First-principles data

| formula | symmetry | system | functional | remark | theoretical minimum vertical band gap [eV] | experiment |
|---|---|---|---|---|---|---|
| rhombohedral SnPb2Mg2S5 | R3m, #160 | - | vdW-DF-C09 | - | 0.822 | - |
| monoclinic Ga2InP2As | Cm, #8 | cell parameters taken from InGa2P2Sb | HISS | - | 1.484 | - |
| rhombohedral YAsO3 | R3m, #160 | - | r2SCAN meta-GGA | - | 4.830 | - |
| CaMgGe | P63/mmc | on the lattice of CaZnGe | HISS | doubtful | 0.720 | - |
| rhombohedral ordered Mg0.5Hg0.5O | R-3m, #166 | -1.2% [0001] uniaxial strain | mBJ | - | 3.642 | - |
| rhombohedral YCsS2 | R-3m, #166 | - | DFT (PBEsol) | - | 2.530 | - |
| K4H3F | I4/mmm | at 1.5 GPa | r2SCAN+D3(BJ) | - | 4.141 | - |
| trigonal Al2GaN3 | P-3m1, #164 | pressure: 8 GPa | HSE06 hybrid DFT | - | 5.851 | Al2GaN3 (alloy, P63mc): band gap = 4.87 eV (film, optical transmittance and reflectance) |